First-principles data

crystal & symmetry & system & functional & remark & result & observed \\
\hline
TiSSe & - & sheet & DFT (PBEsol) & doubtful & CBM depth below vacuum 5.81 eV & - \\
Ni$_{3}$Ga & - & slab model of the (111) surface, thickness ≈ 8 Å, Ge substituted for the outermost Ga & DFT (PBEsol) & doubtful & density of electronic states g(E) within roughly 0.2 eV on either side of the Fermi level 1.068 states/eV per atom; largest atomic spin magnetic moment 0.223 μB & - \\
δ-Pd2Al3 & P-3m1 & (0001) surface, 20.9 Å film & DFT (r2SCAN) & - & density of electronic states g(E) within roughly 0.2 eV on either side of the Fermi level 0.214 states/eV per atom & - \\
SbTaSe$_{4}$ & - & nanosheet & DFT (PBEsol) & - & work function φ 5.57 eV & - \\
SnGeSeTe & P2$_{1}$/m, no. 11 & nanosheet, 2 monolayers & HSE06@PBE & - & CBM depth below vacuum 3.76 eV & - \\
ordered Sn$_{1.5}$Ge$_{1.5}$N$_{4}$ & R$\bar{3}$m, no. 166 & substitutional In impurity at the Ge site (In$_\text{Ge}$) (4-fold site), sublattice concentration 1/6 & DFT (PBEsol) & - & largest atomic spin magnetic moment 0.090 μB & - \\
cuprite Cu$_{2}$O (111) & - & 7.3 Å thin film & SevenNet-l3i5 (machine-learned potential) & - & specific surface energy 0.81 J/m2 & - \\
ordered Mg$_{0.5}$Cd$_{0.5}$S (11$\bar{2}$0) & P3m1, no. 156 & 8.2 Å thin film & DFT (PBE) & - & E$_{vac}$ − E$_{VBM}$ 6.34 eV & - \\
TiTaGe2Si2 & C2 & - & DFT (PBEsol) & - & lattice parameter a 4.877 Å; unit-cell parameter b 8.427 Å; c-axis lattice parameter 4.984 Å; calculated density 7.996 g cm⁻³; average distance from each atom to its closest neighbor 2.576 Å; cell angle beta (conventional cell) 119.3 degrees & - \\
4H-ZnS & - & - & DFT (PBE) & - & volume 20.1 A^3/atom & volume = 19.81 Å³/atom (4-layer polytype, diffraction) \\
ordered WTe$_{1.5}$S$_{0.5}$ & - & nanosheet & DFT (PBEsol) & - & alloy formation energy referenced to the corresponding WTe$_{2}$ and WS$_{2}$ sheets 3.22 meV/atom & - \\
ε-MoO$_{3}$ & - & - & vdW-DF-C09 & - & m$_{h}$* (harmonic average over directions) 1.691 m0 & - \\
galena (PbS) & Fm$\bar{3}$m, no. 225 & neutral S-on-Pb antisite (S$_\text{Pb}$), 32 atoms/cell & DFT (PBE) & - & net magnetic moment of the simulation cell (spin only) 2 μB; largest atomic spin magnetic moment 0.427 μB & - \\
Fe2CoNi & P4/mmm & (110) surface, 8.1 Å film & DFT (PBEsol) & - & work function φ 4.87 eV & - \\
2H-Si$_{0.5}$Ge$_{0.5}$ (10$\bar{1}$0) & - & H-capped slab of thickness 10.1 Å & DFT (PBEsol) & - & nucleus-to-nucleus film thickness excluding hydrogen atoms 7.836 Å; minimum interatomic distance excluding H atoms 2.391 Å & - \\
perovskite KZnF$_{3}$ & - & neutral K vacancy (V$_\text{K}$), 35 atoms/cell & DFT (PBEsol) & doubtful & net magnetic moment of the simulation cell (spin only) 0.003 μB; largest atomic spin magnetic moment 0.000 μB & - \\